[GGA-PBE] CuCoSi4 [#166]: calculated band gap E_g = 0.0 eV
[GGA-PBEsol] Ti2GaSi [P63/mmc]: E_f = -0.3 eV per atom
[PBE+D3(BJ)] WS2 [#194], -2.4% biaxial strain in the (0001) plane: strain along the (0001) plane normal = 0.810 %
[optB88-vdW] Ti2AgScO6 [#121]: orientationally averaged effective hole mass (harmonic average) = 1.717 mₑ
[HSE06] zinc blende AlSb: calculated band gap E_g = 1.8 eV [experiment: band gap = 1.6 eV (zincblende, 0 K)]
[GGA-PBEsol] Cs3Cl2Br [#71]: E_f = -2.0 eV per atom
[PET-OMat-S (machine-learned potential)] Pb3Si [P63mc]: bulk modulus = 28 GPa
[r²SCAN] BaCuRuAs2 [I-4m2], +3% uniaxial strain along [001], other dimensions held: density of electronic states g(E) within roughly 0.2 eV on either side of the Fermi level = 0.702 states/eV per atom, strain-induced change in total energy = 5.457 meV atom⁻¹, tension-positive uniaxial stress = 2.599 GPa
[GGA-PBEsol] Pt2Mo-type Ni2V: average volume per atom = 11 A^3/atom [experiment: volume = 11.57 Å³/atom (diffraction)]
[r²SCAN] AlAg2Li [#221]: E_f = -0.2 eV per atom
[vdW-DF-cx] Mg2AsBr [R3m], at 8 GPa: average volume per atom = 23 A^3/atom
[HSE06@PBE] AlBN2 [#38]: calculated minimum vertical band gap = 4.171 eV
[LAK] PtPb [P63/mmc]: density of electronic states g(E) within roughly 0.2 eV on either side of the Fermi level = 0.496 states/eV per atom, average electron speed at the Fermi level = 7.611 10⁵ m/s
[r²SCAN+D3(BJ)] Nb2W2Se7Te [#6]: density of electronic states g(E) within roughly 0.4 eV on either side of the Fermi level = 0.415 states/eV per atom
[LDA] GaIn3As2Sb2 [#8], -1.2% biaxial strain in the (010) plane: strain-induced change in total energy = 2.700 meV atom⁻¹, mean biaxial stress (tension positive) = -1.250 GPa
[GGA-PBEsol] GaInCu2O4 [#164], +2.4% biaxial strain in the (10-10) plane (remark: doubtful: it includes the strain energy of another functional's geometry): strain-induced change in total energy = 21.88 meV atom⁻¹
[PET-OMAD-S (machine-learned potential)] InSc2N3 [#71], +2.25% shear strain between [100] and [010]: strain-induced change in total energy = 2.481 meV atom⁻¹, shear stress = 3.024 GPa
[SCAN] TiHfC [#160]: density of electronic states g(E) within roughly 0.2 eV on either side of the Fermi level = 0.607 states/eV per atom, average electron speed at the Fermi level = 3.274 10⁵ m/s
[HSE06] TiO2 [#137]: calculated band gap E_g = 4.0 eV [experiment: TiO2 (tetragonal): band gap = 3.05 eV]
[GGA-PBEsol] LuLaO3 [#156], -1% uniaxial strain along [0001]: lattice parameter a = 3.757 Å, lattice parameter c = 5.814 Å, crystallographic density D_x = 8.456 g/cm³, mean nearest-neighbour distance = 2.267 Å, d_min(Lu–first shell) = 2.134 Å, distance from Lu to its farthest first-shell neighbor = 2.200 Å
[MACE-MPA-0 (machine-learned potential)] ZrPbSc2O6 [#31], +3% uniaxial strain along [100]: average volume per atom = 13 A^3/atom
[vdW-DF2] Al4N3P [#38] (remark: without LO-TO splitting): highest optical phonon frequency at Γ = 610 cm⁻¹
[rSCAN] BaPbSn2O6 [Amm2]: calculated band gap E_g = 1.3 eV
[rev-vdW-DF2] GaInSe2 [#156], -3% uniaxial strain along [11-20]: electron effective mass m* = 0.08 mₑ